Calculated properties

Q: What does DFT-PBEsol give for a sheet of ScTeCl?
A: The a is 3.861 Å, the average nearest-neighbor distance ⟨dNN⟩ is 2.707 Å, the thickness between the outermost atoms is 3.144 Å, the shortest Te–neighbor distance in the first coordination shell is 2.795 Å and the longest Te bond length in the first coordination shell is 2.795 Å.

Q: What does DFT-PBEsol give for SmOCl (P4/nmm) (-0.8% (110) biaxial strain)?
A: The a is 3.913 Å, the cell length c is 6.654 Å, the density is 6.580 g/cm^3, the average nearest-neighbor distance ⟨dNN⟩ is 2.526 Å, the shortest Sm–neighbor distance in the first coordination shell is 2.279 Å and the longest Sm bond length in the first coordination shell is 2.279 Å.
Experimentally, unstrained SmOCl (P4/nmm) has a = 3.982, c = 6.721 Å (powder X-ray diffraction).

Task: estimate the DFT-PBEsol result for MnFePdNi5 (Immm) (+2.4% biaxial strain in the (010) plane).
Answer: a 5.179 Å, b 4.986 Å, cell length c 7.270 Å, density 9.034 g/cm^3, average nearest-neighbor distance ⟨dNN⟩ 2.493 Å and shortest Ni–neighbor distance in the first coordination shell 2.493 Å

Task: estimate the DFT-PBE result for PdNi₃Ge₄ (Pm) (+2% [010] uniaxial strain).
Answer: a 5.467 Å, b 3.590 Å, cell length c 5.932 Å, density 8.175 g/cm^3, average nearest-neighbor distance ⟨dNN⟩ 2.397 Å and shortest Ni–neighbor distance in the first coordination shell 2.333 Å

Task: estimate the DFT-r2SCAN result for Co₂Ni₃Si₁₀ (I4/mmm).
Answer: a 3.773 Å, cell length c 26.69 Å, density 5.025 g/cm^3 and average nearest-neighbor distance ⟨dNN⟩ 2.298 Å

Task: estimate the DFT-PBEsol result for CoAl3 (Pm-3m) (+1.5% uniaxial strain along [111]).
Answer: a 3.768 Å, density 4.341 g/cm^3, average nearest-neighbor distance ⟨dNN⟩ 2.647 Å, shortest Co–neighbor distance in the first coordination shell 2.647 Å and longest Co bond length in the first coordination shell 2.682 Å

Task: estimate the DFT-PBE result for CdZnW₂O₈ (P2) (-0.8% [001] uniaxial strain).
Answer: a 4.924 Å, b 6.000 Å, cell length c 5.010 Å, density 7.557 g/cm^3, average nearest-neighbor distance ⟨dNN⟩ 1.903 Å and shortest W–neighbor distance in the first coordination shell 1.800 Å

Q: What does DFT-PBEsol give for HfTiNb₂N₄ (P2/m) (+0.75% (001) biaxial strain)?
A: The a is 5.367 Å, the b is 3.109 Å, the cell length c is 5.351 Å, the density is 9.244 g/cm^3, the average nearest-neighbor distance ⟨dNN⟩ is 2.167 Å and the shortest Hf–neighbor distance in the first coordination shell is 2.185 Å.